DFT results

Q: What does r2SCAN meta-GGA give for Ir3Ge7-type Mo3Sb7 (under uniaxial strain of +2% in the [001] direction)?
A: The density of states within about 0.4 eV of the Fermi level is 0.788 states/eV per atom, the energy relative to the unstrained cell is 2.910 meV/atom and the uniaxial stress, positive in tension is 2.079 GPa.

Task: estimate the SCAN result for Pt2Al3 [P-3m1, trigonal] (under uniaxial strain of -1.2% in the [0001] direction).
Answer: density of states within about 0.2 eV of the Fermi level 0.171 states/eV per atom

Task: estimate the r2SCAN meta-GGA result for Ga2BN3 [Imm2, orthorhombic] (pressure: 5 GPa).
Answer: calculated smallest direct gap 3.280 eV

Q: What does r2SCAN meta-GGA give for Cs2Pt4SeS5 [Cm, monoclinic]?
A: The volume is 26.5 Å³ per atom.

Q: What does HSE06 hybrid DFT give for rock-salt MgSe (pressure: 2 GPa)?
A: The volume is 19.7 Å³ per atom.

Q: What does TASK give for AlGaSb2O8 [Cm, monoclinic]?
A: The calculated smallest direct gap is 3.558 eV.

Q: What does HSE06 hybrid DFT give for ScSeF [P63mc]?
A: The volume is 17.8 Å³ per atom.

Q: What does rev-vdW-DF2 give for alpha-SnSe [Pnma, orthorhombic]?
A: The electron effective mass is 0.16 electron masses.

Q: What does r2SCAN+D3(BJ) give for C10H10Cl2HgN6O2 [P-1, triclinic] (pressure: 3 GPa)?
A: The lattice constant a is 3.575 Å, the lattice constant b is 6.102 Å, the lattice constant c is 14.16 Å, the density is 2.898 g/cm³, the mean distance to the nearest neighbour is 1.271 Å and the shortest distance from H to its first shell of neighbours is 1.012 Å.
Measurements on C10H10Cl2HgN6O2 (P-1) find a = 3.845, b = 6.417, c = 14.854 Å (single crystal, 298 K, single-crystal X-ray diffraction, on the paper's own axes).

Q: What does HSEsol give for ordered WS0.5Se1.5 [Pmm2, orthorhombic]?
A: The calculated band gap is 1.31 eV.

Task: estimate the DFT (PBEsol) result for PdNiGe2 [P21/m, monoclinic] (pressure: 12 GPa).
Answer: density of states within about 0.2 eV of the Fermi level 0.299 states/eV per atom

Task: estimate the r2SCAN meta-GGA result for Y3Ta2N5O2 [I4/mmm, tetragonal] (pressure: 15 GPa).
Answer: electron effective mass 0.15 electron masses

Q: What does DFT (PBEsol) give for Cu2CdTiTe4 [I-42m]?
A: The volume is 28.1 Å³ per atom.

Q: What does LDA (VWN) give for RuAgCo [Pmm2]?
A: The density of states within about 0.2 eV of the Fermi level is 1.420 states/eV per atom, the spin polarisation near the Fermi level is -51.37 % and the largest spin moment on one atom is 1.757 μB.

Q: What does evGW0@r2SCAN give for β-acetonitrile (C2H3N) (pressure: 3 GPa)?
A: The calculated band gap is 10.21 eV.

Task: estimate the r2SCAN meta-GGA result for Pd10InHgSe2 [I4/mmm, tetragonal] (+1% biaxial strain parallel to (001)).
Answer: density of states within about 0.4 eV of the Fermi level 0.349 states/eV per atom

Q: What does DFT (PBEsol) give for In4Ga2P3As3 [P-4m2, tetragonal]?
A: The elastic constant C33 is 96.17 GPa, the elastic constant C44 is 42.85 GPa, the Poisson's ratio (Hill average) is 0.280, the Vickers hardness (empirical estimate) is 5.047 GPa, the longitudinal speed of sound in a polycrystal is 4.631 km/s and the transverse speed of sound in a polycrystal is 2.561 km/s.

Q: What does HSE06 hybrid DFT give for Cd3Zn2STe4 [Cm, monoclinic] (pressure: 3 GPa)?
A: The volume is 28.8 Å³ per atom.

Task: estimate the HSE06 hybrid DFT result for ScMnAsO [P4/nmm, tetragonal] (↑↑↓↓ spin order).
Answer: calculated band gap 0.00 eV

Task: estimate the HISS result for tetragonal CHN [I4mm] (at 2 GPa).
Answer: calculated smallest direct gap 8.937 eV

Task: estimate the MN15-L result for Ca2NiO3Br [P4/nmm, tetragonal].
Answer: density of states within about 0.4 eV of the Fermi level 0.260 states/eV per atom, spin polarisation near the Fermi level 22.80 % and largest spin moment on one atom 0.850 μB

Q: What does DFT-LDA give for Rh2Cd3 [P-3m1, trigonal]?
A: The density of states within about 0.2 eV of the Fermi level is 0.407 states/eV per atom.

Q: What does DFT (PBEsol) give for MnFe5PtCo [Amm2] (at 5 GPa)?
A: The density of states within about 0.2 eV of the Fermi level is 0.846 states/eV per atom, the spin polarisation near the Fermi level is 10.35 % and the largest spin moment on one atom is 2.728 μB.

Q: What does vdW-DF-cx give for ZrMoS2Te2 [P-6m2] (on the lattice of TiMoS2Te2)?
A: The density of states within about 0.2 eV of the Fermi level is 0.621 states/eV per atom.

Q: What does HSE06 hybrid DFT give for Fe2Co [Cmcm, orthorhombic]?
A: The calculated band gap is 0.00 eV.

Q: What does r2SCAN meta-GGA give for MgHf2Ni4Al [P312, trigonal]?
A: The density is 9.179 g/cm³, the mean distance to the nearest neighbour is 2.500 Å, the lattice constant a is 7.130 Å and the lattice constant c is 7.926 Å.

Task: estimate the r2SCAN+SOC result for Nb3Pt2 [I4/mmm, tetragonal].
Answer: volume 17.0 Å³ per atom

Q: What does r2SCAN+SOC give for a two-dimensional crystal of NbSnSe4?
A: The work function is 5.51 eV.

Task: estimate the PBEsol+D3 result for CsZnInCl6 [P312, trigonal] (remark: without LO-TO splitting).
Answer: highest zone-center phonon 279 cm⁻¹

Q: What does PET-OMat-S+D3(BJ) (machine-learned potential) give for AgZnNbO4 [I-4] (-1.5% biaxial strain in the (001) plane)?
A: The volume is 16.5 Å³ per atom.

Task: estimate the MACE-MPA-0 (machine-learned potential) result for GdVO4 [I41/amd, tetragonal] (under uniaxial strain of +1.5% in the [110] direction).
Answer: volume 14.4 Å³ per atom
Experimentally, unstrained GdVO4 (I41/amd) has a volume of 13.63 Å³/atom (diffraction).

Q: What does r2SCAN meta-GGA give for NaAgTlPO4 [I-4, tetragonal] (at the lattice parameters of KNaTlPO4)?
A: The hole mass (harmonic mean over directions) is 2.138 m_e.